Computed values

At the PBEsol level, Al₂PAs (P-4m2) shows a Debye temperature from elastic constants of 443.7 K.

According to PBEsol+D3, AlCaSiH (P3m1) (-1% biaxial strain parallel to (0001)) has a calculated lowest direct band-gap energy E_dir of 1.209 eV.

At the PBEsol+D3 level, zinc-blende ZnS (F-43m) (at 12 GPa) shows an atomic volume of 17 Å³ per atom. In the lab, ZnS (F-43m) at ambient pressure shows a volume of 19.09 Å³/atom (diffraction).

At the r²SCAN level, VTaNb2C4 (I-4m2) (on the lattice of HfTaNb2C4) shows a density of states within about 0.2 eV of the Fermi energy of 0.476 states/eV per atom.

According to PET-OMAD-S+D3(BJ) (machine-learned potential), CdMgS₂ (P3m1) (under uniaxial strain of -1.5% in the [0001] direction) has an atomic volume of 23 Å³ per atom.

According to PBE+D3(BJ), CdCl₂ (R-3m) (+1.2% biaxial strain parallel to (0001)) has an atomic volume of 25 Å³ per atom. Experiment gives unstrained CdCl2 (R-3m) a volume of 24.94 Å³/atom (diffraction).

At the PBEsol level, NbAs (I4₁md) shows an atomic volume of 17 Å³ per atom. When NbAs (I41md) is measured, the volume is 17.39 Å³/atom (diffraction).

According to LDA, 3C-SiC has an atomic volume of 10 Å³ per atom. As measured, it has a volume of 10.35 Å³/atom (diffraction).

According to rVV10, KLaS2 (R-3m) has a harmonic average of the effective mass of holes over crystal directions of 0.768 m0.

At the PET-MAD-S 1.6 (machine-learned potential) level, AlB2-type YB2 (P6/mmm) (+1.5% biaxial strain in the (10-10) plane) (remark: without LO-TO splitting) shows a highest-frequency Γ mode without LO–TO splitting of 600 cm⁻¹.

According to PBEsol, Hf₂CP (P-3m1) has an elastic stiffness c13 of 121.2 GPa, an elastic stiffness c33 of 312.4 GPa, an elastic stiffness c44 of 65.51 GPa, an orientationally averaged unscreened plasma frequency of 3.670 eV, an unscreened plasma energy in the basal plane of 3.761 eV and a c-axis Drude plasma frequency of 3.481 eV.

According to HSE06@PBE, ZnCdS₂ (P-4m2) (+2.4% biaxial strain parallel to (001)) has a calculated lowest direct band-gap energy E_dir of 2.527 eV.